DFT results

cubic BaO₃Pb in Pm-3m, cubic by RPA@r2SCAN => energy of formation -1.90 eV/atom
C₂MnMo₃Sn₂ in P3m1, trigonal by r²SCAN => density of states within about 0.2 eV of the Fermi level 0.594 states/eV per atom, spin polarisation near the Fermi level 19.73 %, largest spin moment on one atom 3.352 μB
Y2O2Te in I4/mmm, +2% biaxial strain in the (110) plane, other dimensions held by DD-PBE0 => theoretical smallest direct gap 3.053 eV
CoFeNiPd in P2/m, monoclinic by r²SCAN (remark: doubtful: the cell isn't fully relaxed) => theoretical band gap 0.00 eV
BiSe₂ in C2/m, monoclinic, -2.4% uniaxial deformation along [010] by r2SCAN+D3(BJ) => hole mass (harmonic mean over directions) 0.248 m_e, energy relative to the unstrained cell 3.129 meV/atom, uniaxial stress, positive in tension -1.489 GPa
BaCaO₆Ti₂ in Amm2, orthorhombic, under biaxial strain of +3% in the (010) plane by GGA-PBEsol => theoretical smallest direct gap 2.501 eV
FeMn₃Pt₃ in P1, triclinic by r²SCAN (remark: doubtful: it includes the strain energy of another functional's geometry) => energy of formation -0.30 eV/atom
MoN in P6₃/mmc, hexagonal, uniaxially strained by +2.4% along [1-100], zero transverse strain by r²SCAN => density of states within about 0.2 eV of the Fermi level 0.375 states/eV per atom, uniaxial stress, positive in tension 14.12 GPa
N₃TiVZr in P-3m1, trigonal, P-3m1 configuration, 33% heteroatomic pairs by SevenNet-0 (machine-learned potential) => transverse speed of sound in a polycrystal 3.552 km/s, elastic Debye temperature 547.4 K
CoMn₂O₄S₂ in Cm, monoclinic, -1.6% uniaxial deformation along [010] by r2SCAN+rVV10 => density of states within about 0.2 eV of the Fermi level 0.269 states/eV per atom, spin polarisation near the Fermi level -45.90 %, largest spin moment on one atom 2.713 μB, energy relative to the unstrained cell 2.037 meV/atom, uniaxial stress, positive in tension -3.240 GPa
CdS₂Te₂Zn₃ in R3m, rhombohedral by Stillinger-Weber (force field) => bulk modulus 86 GPa
PrTeCl in P4/nmm by TASK => theoretical band gap 0.20 eV
LaLuO3 in P3m1 by PBEsol+SOC => theoretical band gap 3.99 eV; vs measured: LaLuO3 (Pnma): optical gap = 5.6 eV (at an unstated temperature, on a single crystal)
Ag₈V in I4/mmm, tetragonal, AFM, alternating (101) planes by r²SCAN => density of states within about 0.4 eV of the Fermi level 0.477 states/eV per atom, largest spin moment on one atom 2.760 μB
Co₃MnPd in Imm2, orthorhombic, under biaxial strain of -3.6% in the (010) plane by GGA-PBEsol (remark: doubtful) => lattice constant a 2.436 Å, lattice constant b 3.612 Å, lattice constant c 12.36 Å, density 10.33 g/cm³, mean distance to the nearest neighbour 2.337 Å, shortest distance from Mn to its first shell of neighbours 2.311 Å
Pb₅Se₇Sn₂ in Immm, orthorhombic, Immm configuration, 29% heteroatomic pairs by GGA-PBEsol => energy relative to the Immm order with 43% unlike pairs -0.051 meV/atom
Ba₂O₆TiW in Fm-3m, cubic by HSE (remark: without LO-TO splitting) => top optical phonon 700 cm-1
Ag₃Cu₄Rh in P2/m, monoclinic by r²SCAN => lattice constant a 4.713 Å, lattice constant b 2.705 Å, lattice constant c 8.932 Å, density 10.07 g/cm³, mean distance to the nearest neighbour 2.627 Å, β of the conventional cell 99.61 °
AsBGaP in R3m, rhombohedral by PET-MAD-S 1.6 (machine-learned potential) => lowest optical phonon at the zone centre (negative if imaginary) 105.6 cm⁻¹
IrNi₇ in Fm-3m, cubic by OFR2 => density of states within about 0.2 eV of the Fermi level 1.580 states/eV per atom, spin polarisation near the Fermi level -50.71 %, largest spin moment on one atom 0.828 μB
Mg₂O₇Zn₅ in Imm2, orthorhombic, Imm2 configuration, 43% heteroatomic pairs by vdW-DF => volume 12.8 Å³/atom
Ag₃HgY₄ in P4/mmm, tetragonal by r²SCAN => volume 24.2 Å³/atom
BCo₆Hf₂ in Fm-3m, cubic, under biaxial strain of +1.5% in the (001) plane by PBEsol+DMFT => largest lasting moment of a d shell in the paramagnet 0.268 μB, largest instantaneous moment of a d shell 1.426 μB, mass enhancement of the quasiparticles 1.557
C₁₈H₁₅ClF₃NO in P1, triclinic by rVV10 (remark: doubtful: the cell isn't fully relaxed) => bulk modulus 14 GPa
Al₂Hg₂Y in I4/mmm, tetragonal by GGA-PBEsol => volume 21.0 Å³/atom
inverse perovskite OSnSr₃, strained +1.5% in shear between [110] and [001] by HSE => theoretical band gap 0.22 eV
Ca2CoPtN in P4/mmm by GGA-PBEsol => energy of formation -0.69 eV/atom
Co₂Hf₃Ni₂Si₅ in Pmm2, orthorhombic, pressure: 12 GPa by r²SCAN => volume 14.2 Å³/atom
Mn₆Ni₄PdPt₃ in P1, triclinic by PET-OMat-S (machine-learned potential) (remark: not the ground state) => volume 13.6 Å³/atom
ZnHgSSe in P3m1, -4.5% biaxial strain in the (10-10) plane by HSE => theoretical band gap 1.19 eV
C₄H₈I₄Sn in P-42₁c, tetragonal, pressure: 6 GPa by rVV10 => volume 14.9 Å³/atom; vs measured: C4H8I4Sn (P-421c) at ambient pressure: volume = 19.25 Å³/atom (298 K, diffraction)
N₅RuZr₅ in C2/m, monoclinic, -1.5% uniaxial deformation along [100] by GGA-PBEsol => volume 12.5 Å³/atom